Q: What does PBEsol give for Al₂Ni₈P (Immm) (+2.4% uniaxial strain along [100])?
A: The calculated band gap is 0.00 eV.

Task: estimate the r²SCAN-L result for Mo₅Ta₂ (C2/m) (remark: doubtful: it includes the strain energy of another functional's geometry).
Answer: ΔEf -0.14 eV/atom

Task: estimate the r2SCAN result for LiMgPdSn (P-42m).
Answer: mean density of states in a window of roughly ±0.4 eV centred on EF 0.271 states/eV per atom and relative energy vs. F4̄3m ordering 54.43 meV per atom

Task: estimate the r²SCAN+D3(BJ) result for face-centered cubic Ar (at 6 GPa) (remark: doubtful).
Answer: cell parameter a 4.593 Å, mean nearest-neighbour distance 3.247 Å, minimum first-shell coordination distance d_min of Ar 3.247 Å, distance from argon to the furthest atom in its first coordination sphere 3.247 Å and volume change -34.77 %
Measurements on Ar (fcc, Fm-3m) at ambient pressure find a = 5.31 Å.

Q: What does r²SCAN+D3(BJ) give for CBr3F3Si (C2/m)?
A: The atomic volume is 23.7 Å³/atom.

Q: What does vdW-DF2 give for Al₆N₅Sb (R3)?
A: The conduction-band effective mass is 0.20 m₀.

Q: What does PBEsol give for NaICl2 (P63/mmc)?
A: The ΔEf is -1.09 eV/atom.

Q: What does r2SCAN give for A15 Nb3Al (Pm-3n) (at 1.5 GPa)?
A: The atomic volume is 17.3 Å³/atom.

Q: What does PBEsol give for Co₂Ir₃ (Cmmm)?
A: The atomic volume is 12.7 Å³/atom.

Q: What does PBEsol+DMFT give for VCu3 (P63/mmc) (remark: not the ground state)?
A: The max. long-lived d moment (PM state) is 2.458 Bohr magnetons and the max. d-shell μ_inst is 2.922 Bohr magnetons.

Q: What does r2SCAN give for Au₉CrSc₂ (P4/mmm)?
A: The atomic volume is 17.9 Å³/atom.

Task: estimate the PBEsol result for NiFr₂H₄ (I4/mmm) (at 1.5 GPa).
Answer: optical transition energy (median) 6.438 eV

Task: estimate the LDA result for PbSb2O6 (P-31m) (+0.75% uniaxial strain along [1-100]).
Answer: hole effective mass mh* harmonically averaged over directions 0.723 m₀, ΔE vs. the undeformed cell 0.359 meV per atom and uniaxial tensile stress (negative in compression) 1.074 GPa

Task: estimate the HSE06 result for Sn₂AuCo₉ (P3̄m1) (remark: doubtful: the cells may be in different spin or electronic states, so their differences needn't come from the stated change).
Answer: total magnetic moment per atom 1.45 μ_B/atom

Q: What does LC-ωPBE give for Ag2GeS3 (Cmc21) (-3.6% uniaxial strain along [010])?
A: The calculated minimum direct energy gap is 6.889 eV.
When unstrained Ag2GeS3 (Cmc21) is measured, the smallest direct gap is 2.13 eV (powder, UV-vis diffuse reflectance).

Q: What does rev-vdW-DF2 give for AgNCO (P21/m) (at 1.5 GPa)?
A: The calculated band gap is 3.09 eV.

Q: What does PET-OMat-S (machine-learned potential) give for In₄HgPd (P4/mmm) (on the lattice of PdZnIn4)?
A: The Voigt–Reuss–Hill shear modulus is 11.13 GPa, the VRH-averaged elastic modulus E is 31.79 GPa, the C11 is 95.60 GPa, the C12 is 64.18 GPa, the C13 is 62.45 GPa and the C33 is 93.13 GPa.

Task: estimate the r²SCAN+D3(BJ) result for IrSeBr (Pmmn) (at 2 GPa).
Answer: distance from selenium to the furthest atom in its first coordination sphere 2.486 Å and volume change -5.495 %

Q: What does PBEsol give for Mg2Zn5S5Se2 (Cm)?
A: The conduction-band effective mass is 0.17 m₀.

Task: estimate the r2SCAN result for AgZrMg₂ (I4/mmm).
Answer: mean density of states in a window of roughly ±0.2 eV centred on EF 0.432 states/eV per atom

Q: What does HSE06 give for ZrHfMg₂N₄ (P2/m)?
A: The ΔEf is -1.50 eV/atom.

Q: What does r2SCAN give for MoBi₂O₆ (I4̄2m)?
A: The conduction-band effective mass is 0.79 m₀.

Q: What does optB88-vdW give for AlMg₂Si₂ (Immm) (+1.6% uniaxial strain along [010], other dimensions held)?
A: The calculated band gap is 0.00 eV.

Task: estimate the PBEsol result for Cd₂AgV (P4/mmm).
Answer: atomic volume 18.0 Å³/atom